Simulation summary

## SrSbAsO6 (space group P312)
SevenNet-0 (machine-learned potential) results
bulk modulus B: 98 GPa

## Cd<sub>2</sub>HgSeTe<sub>2</sub> (space group Imm2)
r²SCAN results
hole effective mass (harmonic mean over directions): 0.143 m0

## AlHNNa (space group P6<sub>3</sub>mc)
PET-OMat-S (machine-learned potential) results
Voigt–Reuss–Hill shear modulus: 53.75 GPa
Young's modulus (Voigt–Reuss–Hill average): 131.4 GPa
second-order elastic constant C<sub>11</sub>: 183.4 GPa
second-order elastic constant C<sub>12</sub>: 34.78 GPa
second-order elastic constant C<sub>13</sub>: 45.81 GPa
second-order elastic constant C<sub>33</sub>: 107.3 GPa

## HgGaAlTeS2Se (space group P1)
SevenNet-l3i5+D3(BJ) (machine-learned potential) results
Voigt–Reuss–Hill shear modulus: 15.86 GPa
Young's modulus (Voigt–Reuss–Hill average): 41.77 GPa
maximum phonon frequency at Γ (simulation cell): 431.2 cm^-1
formation energy referenced to the P1 phases of HgGaAlS<sub>3</sub>Se and HgGaAlTe<sub>3</sub>Se: 13.21 meV/atom
isotropic Poisson ratio (VRH): 0.317
aggregate compressional wave velocity V<sub>P</sub>: 3.348 km s⁻¹

## HfO<sub>3</sub>Zn (space group R3c), in the ZnGeO<sub>3</sub> lattice
HSE results
calculated direct band gap: 6.106 eV

## As<sub>4</sub>MgWZn<sub>2</sub> (space group I-42m)
PET-OMat-S (machine-learned potential) results
remark: without LO-TO splitting
top zone-centre optical mode: 260 cm^-1

## 4H-zinc monosulfide, under 7.5 GPa pressure
r²SCAN results
ΔV/V: -7.704 %

## F<sub>3</sub>OW (space group Cmcm), +0.8% (100) biaxial strain
r2SCAN+rVV10 results
remark: doubtful: two programs disagree under rVV10
cell parameter a: 8.109 Å

## Ge<sub>2</sub>TaTiV<sub>2</sub> (space group P4mm)
PBEsol+DMFT results
largest long-lived d-shell local moment in the paramagnetic state: 0.116 μB
largest instantaneous d-shell magnetic moment: 1.821 μB
quasiparticle mass enhancement factor m*/m<sub>b</sub>: 1.175

## AgGaTe2 (space group I-42d)
HSE results
remark: without LO-TO splitting
top zone-centre optical mode: 204 cm^-1

## Li<sub>3</sub>Tl (space group Fm-3m), -0.5% (111) biaxial strain
HISS results
density of states N(E) averaged over approximately E<sub>F</sub> ± 0.2 eV: 0.333 states/eV per atom
average Fermi velocity: 9.972 10⁵ m/s
E(ε) − E(0): 0.193 meV/atom
direction-averaged in-plane stress σ<sub>ip</sub> (positive for tension): -0.323 GPa

## AlInGa4PAs5 (space group Pmm2)
HSE results
average distance d<sub>avg</sub> from Al to the 4 nearest atoms: 2.472 Å

## WMo2Mn (space group F-43m)
HSE results
remark: without LO-TO splitting
top zone-centre optical mode: 274 cm^-1

## kesterite-type Cu<sub>2</sub>GeMnS<sub>4</sub>
GGA-PBEsol results
Voigt–Reuss–Hill shear modulus: 28.81 GPa
Young's modulus (Voigt–Reuss–Hill average): 77.34 GPa
maximum phonon frequency at Γ (simulation cell): 371.4 cm^-1
largest on-site spin moment: 3.929 μB
isotropic Poisson ratio (VRH): 0.342
aggregate compressional wave velocity V<sub>P</sub>: 5.267 km s⁻¹
expt.: Cu2GeMnS4 (Pmn21): ordered moment 4.3 μB (for Mn, neutron diffraction)

## MoWPt8 (space group P4/m)
EAM (force field) results
shear sound speed (polycrystalline): 1.476 km s⁻¹
Θ<sub>D</sub> (elastic): 200.1 K

## Ag<sub>2</sub>InLa (space group Fm-3m)
OFR2 results
V/N: 23 Å^3/atom
expt.: volume 22.90 Å³/atom (diffraction)